Calculated properties

Calculations on PdAl₂ (Fm3̄m, No. 225) with DFT (r2SCAN) yield a cell volume per atom of 17.1 A^3/atom. Calculations on AlPN2 (Amm2) with PBE+D3(BJ) yield a cell volume per atom of 11.8 A^3/atom. Calculations on Cd3Hg3S5Se (P3m1) (-3% biaxial strain in the (0001) plane) with Stillinger-Weber (force field) yield a cell volume per atom of 24.5 A^3/atom. With MACE-MPA-0 (machine-learned potential), we obtain for GeSb₂Se₂Te₂ (I4̄m2, No. 119) (under 2 GPa pressure) a cell volume per atom of 27.6 A^3/atom. With PET-OMAD-S (machine-learned potential), we obtain for Ruddlesden-Popper Sr2ZrO4 (I4/mmm) (-0.8% uniaxial strain along [001]) a cell volume per atom of 15.1 A^3/atom. With DFT (r2SCAN), we obtain for rock-salt TiC a cell volume per atom of 10.2 A^3/atom. In experiments on it, the volume is 10.13 Å³/atom (diffraction). With PET-OMAD-S (machine-learned potential), we obtain for HgIn (R3̄m, No. 166) (-2.4% (0001) biaxial strain) a cell volume per atom of 24.1 A^3/atom. Measurements on unstrained HgIn (R-3m) find a volume of 24.12 Å³/atom (diffraction). With DFT-PBEsol, we obtain for betaII-Li₃VO₄ (+0.75% (001) biaxial strain) a cell volume per atom of 10.6 A^3/atom. Experiment gives unstrained Li3VO4 (Pmn21) a volume of 10.65 Å³/atom (diffraction). With DFT-PBEsol, we obtain for Ge4SnSe5 (R-3m) a cell volume per atom of 23.2 A^3/atom. Calculations on CuAl₇ (R3̄m, No. 166) with DFT-PBE yield a cell volume per atom of 15.8 A^3/atom. With DFT-PBEsol, we obtain for CoPb₃S₄ (Cmmm, No. 65) (remark: not the ground state) a cell volume per atom of 22.0 A^3/atom. Calculations on Pt₃PdGeSi₃ (Pm, No. 6) (-1% (100) biaxial strain) with PET-OMAD-S (machine-learned potential) yield a cell volume per atom of 15.0 A^3/atom.